Computed values

formula & space group & system & theory & remark & computed VBM–CBM gap [eV] & measured \\
\hline
Mo2Ta2S5Se3 & P3m1 & at 3 GPa & r2SCAN+D3(BJ) & - & 0.0 & - \\
C$_2$H$_4$N$_2$S$_2$ & No. 14 & P = 2 GPa & r2SCAN+D3(BJ) & - & 2.4 & - \\
perchloronaphthalene & No. 14 & - & HSE06+D3(BJ) & - & 3.0 & - \\
Ga$_3$AlSe$_3$S & No. 156 & P = 4.5 GPa & TPSSh & - & 1.3 & - \\
CaGeP$_2$O$_8$ & No. 15 & - & HSE06 & - & 6.3 & - \\
elemental rhodium & - & uniaxial strain ε = +1.2% along [111] & HSE06 & - & 0.0 & unstrained Rh (Fm-3m): band gap 0 eV (a metal, no gap) \\
C7H5P & Pc & - & rMS-RPBEl & - & 3.2 & - \\
C2H3N5O2 & P212121 & - & r2SCAN+D3(BJ) & - & 3.8 & - \\
In$_3$GaSe$_3$S & No. 8 & under biaxial strain of +2% in the (100) plane, other dimensions fixed & HSE06+D3 & - & 1.1 & - \\
potassium calcium lead chloride K$_2$CaPbCl$_6$ & No. 225 & - & DSH & - & 6.7 & - \\
NaSnAs & P63mc & - & r2SCAN & - & 0.5 & band gap 0.65 eV (powder, diffuse reflectance) \\
C8H4N2O2 & P21/c & - & GW (G0W0 from r2SCAN) & - & 5.7 & - \\
Co & Cmcm & spins ferromagnetic & HSE06 & - & 0.0 & Co (P63/mmc): band gap 0 eV (a metal, no gap) \\
copper gallium manganese selenide CuGa$_4$MnSe$_8$ & No. 160 & +1.5% biaxial strain parallel to (0001) & HSE06 & - & 0.0 & - \\
Li5HF4 & R-3m & +4.5% biaxial strain in the (0001) plane, other dimensions held & r2SCAN & - & 5.9 & - \\
scandium lead tantalum oxide ScPb$_2$TaO$_6$ & No. 127 & - & HSE06 & - & 2.8 & - \\
C$_{24}$H$_{14}$N$_2$O$_2$Se$_2$ & No. 14 & - & HSE06+D3 & - & 1.6 & - \\
C$_4$F$_{12}$O$_5$Sb$_2$ & No. 15 & P = 4 GPa & LDA & - & 3.9 & - \\
Mg4SSe2Te & C2 & - & BLYP & - & 2.6 & - \\
Sr2FeNbO6 & C2/m & - & HSE06 & not the ground state & 2.8 & Sr2FeNbO6 (cubic double perovskite, Fm-3m): band gap 2.06 eV \\
Zn$_4$SSe$_3$ & No. 38 & uniaxial strain ε = -1% along [010] & GLLB-SC & - & 2.5 & - \\
Sn$_2$GePb & No. 187 & - & r2SCAN & - & 0.0 & - \\
zirconium niobium aluminum carbide Zr$_3$NbAl$_2$C$_2$ & No. 164 & P-3m1 ordering, 17% unlike pairs & WC & - & 0.0 & - \\
Rh2O3(II)-type gallium sesquioxide & - & - & PBE0@PBE & - & 4.9 & Ga2O3 (C2/m): band gap 4.9 eV (bulk) \\
IrRhZnAl & F-43m & - & SCAN & - & 0.0 & - \\
intermetallic MoCo$_2$Pt & No. 139 & P = 5 GPa & LDA & - & 0.0 & - \\
C$_3$H$_6$N$_8$O & No. 14 & P = 4 GPa & HSE06+D3(BJ) & - & 4.0 & - \\
PdAu2In6 & C2/c & - & PBEsol & - & 0.0 & - \\
lead(II) zirconate & No. 167 & +4.5% shear, axes [1-100] and [0001] & r2SCAN & - & 2.8 & - \\
Pt5Cu & P4/mmm & - & EV93 & - & 0.0 & - \\
Sn$_3$Ge$_7$Si$_6$ & No. 160 & - & mBEEF & - & 0.0 & - \\
intermetallic V$_2$RuPt & No. 65 & - & r2SCAN & - & 0.0 & - \\